As measured, BN (hexagonal (h-BN), P63/mmc) has a smallest direct gap of 6.45 eV (film, doped, 300 K, photocurrent excitation spectroscopy). Within GFN1-xTB (tight binding), r-BN (-1% (0001) biaxial strain) is found to have a calculated smallest direct gap of 4.113 eV.

Within r²SCAN, monoclinic Pb$_3$Ge$_3$S$_2$Se$_2$Te$_2$ (space group Cm, no. 8) is found to have a calculated smallest direct gap of 1.149 eV.

Within r²SCAN, NaAg3ZrSe4 (space group P-43m) (-1% biaxial strain in the (111) plane) is found to have a calculated smallest direct gap of 1.996 eV.

In the lab, AgI (P63mc) shows a band gap of 2.8 eV. Within HSE06+D3(BJ), orthorhombic AgI (space group Cmme, no. 67) is found to have a calculated smallest direct gap of 3.547 eV.

Within r2SCAN+rVV10, monoclinic K$_2$BaCd$_2$O$_4$ (space group C2/m, no. 12) is found to have a calculated smallest direct gap of 1.778 eV.

Within B3LYP, rhombohedral CsScTe$_2$ (space group R$\bar{3}$m, no. 166) is found to have a calculated smallest direct gap of 2.546 eV.

CaMg3Se4 (space group Cm) was studied in HSE12s, where its calculated smallest direct gap equals 3.552 eV.

RbAg3Te2 (space group P-3m1) (+0.8% biaxial strain in the (0001) plane) was studied in RS-DDH, where its calculated smallest direct gap equals 3.192 eV.

tetragonal Sc$_2$SiO$_5$ (space group I4$_1$/amd, no. 141) was studied in evGW@r2SCAN, where its calculated smallest direct gap equals 6.624 eV.

KCaAs (space group P4/nmm) was studied in evGW0@r2SCAN, where its calculated smallest direct gap equals 2.726 eV.

cubic BaSrSi (space group F$\bar{4}$3m, no. 216) was studied in PBEsol (remark: doubtful: the gap is so narrow that the bands may be crossed or inverted), where its calculated smallest direct gap equals 0.071 eV.

trigonal LiRhS$_2$ (space group P$\bar{3}$m1, no. 164) was studied in r2SCANh, where its calculated smallest direct gap equals 2.006 eV.

In experiments on CdTe (F-43m), the band gap is 1.45 eV (bulk). Within DD-RSH-CAM+SOC, CdTe is found to have a calculated smallest direct gap of 1.503 eV.

orthorhombic Ba$_2$HfOS$_3$ (space group Immm, no. 71) was studied in DD-PBE0, where its calculated smallest direct gap equals 2.899 eV.

Within PBEsol, monoclinic Ge$_2$STe (space group Cm, no. 8) (-1% (001) biaxial strain) is found to have a calculated smallest direct gap of 0.417 eV.

Within LDA, tetragonal Mg$_3$BN$_3$ (space group P4/mmm, no. 123) (+1% (001) biaxial strain) is found to have a calculated smallest direct gap of 0.405 eV.

Within LDA, triclinic MgZnCdO$_3$ (space group P1, no. 1) is found to have a calculated smallest direct gap of 0.806 eV.

monoclinic LuOF was studied in r2SCAN+SOC, where its calculated smallest direct gap equals 5.148 eV.

Within B3LYP, rhombohedral BeHgCd$_2$S$_4$ (space group R3m, no. 160) is found to have a calculated smallest direct gap of 1.901 eV, a c$_{11}$ of 50.80 GPa, a c$_{12}$ of 67.18 GPa, a c$_{13}$ of 40.91 GPa, a c$_{33}$ of 123.2 GPa and a c$_{44}$ of 17.61 GPa.

Within HSEsol, trigonal HgAsP (space group P3m1, no. 156) (remark: doubtful: the gap is so narrow that the bands may be crossed or inverted) is found to have a calculated smallest direct gap of 1.103 eV.

Within rVV10, triclinic Sb$_2$SnSe$_5$ (space group P1, no. 1) is found to have a calculated smallest direct gap of 1.030 eV.

tetragonal CaHfN$_2$ (space group I4$_1$/amd, no. 141) was studied in r2SCAN+rVV10, where its calculated smallest direct gap equals 0.457 eV.

Mg4CdS5 (space group R3m) (on the lattice of Mg4CdSe5) was studied in HSE06, where its calculated smallest direct gap equals 2.896 eV.

Ag3VTe4 (space group P-43m) was studied in HSE06, where its calculated smallest direct gap equals 1.406 eV.